Computed values

Calculations on C6H12O6Re2S2 (P-1) (at 2 GPa) with r2SCAN+rVV10 yield a unit-cell edge length a of 5.797 Å, a cell length b of 7.068 Å, a c of 7.477 Å, a density of 3.707 g/cm^3, an average nearest-neighbor distance of 1.296 Å and a shortest center-to-vertex distance in the C coordination polyhedron of 1.085 Å. Experimentally, C6H12O6Re2S2 (P-1) has a = 6.044, b = 7.345, c = 7.84 Å (single crystal, 173 K, single-crystal X-ray diffraction, on the paper's own axes). Calculations on CN$_{2}$OSe$_{2}$ (P2$_{1}$2$_{1}$2$_{1}$) (4 GPa) with r2SCAN+D3(BJ) yield a unit-cell edge length a of 4.255 Å, a cell length b of 8.123 Å, a c of 10.53 Å, a density of 3.904 g/cm^3, an average nearest-neighbor distance of 1.536 Å and a shortest center-to-vertex distance in the C coordination polyhedron of 1.165 Å. With DFT (r2SCAN), we obtain for Ba$_{2}$GeSe$_{4}$ (P2$_{1}$/m) a unit-cell edge length a of 7.100 Å, a cell length b of 7.140 Å, a c of 9.200 Å, a density of 4.989 g/cm^3, an average nearest-neighbor distance of 2.618 Å and a conventional unit-cell parameter β of 108.8 °. Experiment gives it a = 6.996, b = 7.094, c = 9.174 Å (diffraction structure determination, on the paper's own axes). With DFT-PBEsol, we obtain for LiCrO$_{2}$ (lithium chromite) (C2/m) a unit-cell edge length a of 4.853 Å, a cell length b of 2.905 Å, a c of 5.078 Å, a density of 4.455 g/cm^3, an average nearest-neighbor distance of 2.002 Å and a conventional unit-cell parameter β of 108.8 °. Calculations on Sc$_{5}$AsSe$_{4}$ (Immm) with DFT (r2SCAN) yield a unit-cell edge length a of 3.868 Å, a cell length b of 5.452 Å, a c of 19.34 Å, a density of 5.011 g/cm^3 and an average nearest-neighbor distance of 2.711 Å. With r2SCAN+D3(BJ), we obtain for ZrHf$_{4}$S$_{9}$Te (P3m1) ((0001) in-plane biaxial strain of +0.5%) a unit-cell edge length a of 3.675 Å, a c of 29.78 Å, a density of 5.823 g/cm^3, an average nearest-neighbor distance of 2.566 Å, a shortest center-to-vertex distance in the S coordination polyhedron of 2.505 Å and a largest S–ligand distance in the first coordination shell of 2.567 Å. Calculations on MoMgF$_{6}$ (R$\bar{3}$) with DFT-PBEsol yield a unit-cell edge length a of 5.552 Å, a c of 13.62 Å, a density of 3.210 g/cm^3 and an average nearest-neighbor distance of 1.954 Å. Calculations on Ge$_{8}$SiC$_{7}$ (P3m1) ((0001) in-plane biaxial strain of +0.8%) with r2SCAN+rVV10 yield a unit-cell edge length a of 2.946 Å, a c of 29.46 Å, a density of 5.199 g/cm^3, an average nearest-neighbor distance of 1.893 Å, a shortest center-to-vertex distance in the C coordination polyhedron of 1.572 Å and a largest C–ligand distance in the first coordination shell of 1.976 Å. With r2SCAN+D3(BJ), we obtain for Mo$_{3}$Nb$_{2}$Se$_{10}$ (Cm) (3 GPa) a unit-cell edge length a of 12.48 Å, a cell length b of 3.334 Å, a c of 14.82 Å, a density of 7.064 g/cm^3, an average nearest-neighbor distance of 2.529 Å and a shortest center-to-vertex distance in the Mo coordination polyhedron of 2.505 Å. With DFT (r2SCAN), we obtain for Pb$_{5}$In$_{7}$ (Pmm2) ((001) in-plane biaxial strain of +0.75%) a unit-cell edge length a of 3.366 Å, a cell length b of 10.56 Å, a c of 9.713 Å, a density of 8.852 g/cm^3, an average nearest-neighbor distance of 3.352 Å and a shortest center-to-vertex distance in the In coordination polyhedron of 3.324 Å. Calculations on CoPt3 (C2/m) (spins parallel) with DFT-PBEsol yield a unit-cell edge length a of 4.700 Å, a cell length b of 2.713 Å, a c of 8.978 Å, a density of 18.98 g/cm^3 and an average nearest-neighbor distance of 2.613 Å. With DFT-PBEsol, we obtain for Cd$_{3}$PbSe$_{2}$S$_{2}$ (P1) (ordered, space group Cm, 54% unlike pairs) a unit-cell edge length a of 4.314 Å, a cell length b of 6.992 Å, a c of 7.781 Å, a density of 5.931 g/cm^3 and an average nearest-neighbor distance of 2.595 Å. Calculations on V$_{2}$TaC (Cmcm) with DFT (r2SCAN) yield a unit-cell edge length a of 3.081 Å, a cell length b of 8.845 Å, a c of 6.946 Å, a density of 10.35 g/cm^3 and an average nearest-neighbor distance of 2.245 Å. Calculations on Ga$_{3}$Hf$_{2}$ (Cmcm) (+1.5% [010] uniaxial strain) with DFT-PBEsol yield a unit-cell edge length a of 3.292 Å, a cell length b of 25.56 Å, a c of 4.168 Å, a density of 10.72 g/cm^3, an average nearest-neighbor distance of 2.630 Å and a shortest center-to-vertex distance in the Hf coordination polyhedron of 2.812 Å. Calculations on Na$_{2}$H$_{11}$PO$_{8}$ (Pmn2$_{1}$) (+3% [100] uniaxial strain) with r2SCAN+D3(BJ) yield a unit-cell edge length a of 7.274 Å, a cell length b of 6.340 Å, a c of 8.927 Å, a density of 1.743 g/cm^3, an average nearest-neighbor distance of 1.216 Å and a shortest center-to-vertex distance in the H coordination polyhedron of 0.976 Å. Experiment gives Na2H11PO8 (Pmn21) a = 7.19, b = 6.447, c = 9.23 Å (diffraction, on the paper's own axes). With DFT-PBEsol, we obtain for MnTe (P63/mmc) (-1% biaxial strain in the (0001) plane) a unit-cell edge length a of 3.950 Å, a density of 7.132 g/cm^3, an average nearest-neighbor distance of 2.770 Å, a shortest center-to-vertex distance in the Te coordination polyhedron of 2.770 Å, a largest Te–ligand distance in the first coordination shell of 2.770 Å and a perpendicular strain ε$_{⊥}$ along the (0001) normal of 0.860 %. In experiments on unstrained MnTe (NiAs type, P63/mmc), a = 4.14, c = 6.7 Å. In experiments on unstrained MnTe (hexagonal, P63/mmc), the density is 6 g/cm³ (298 K).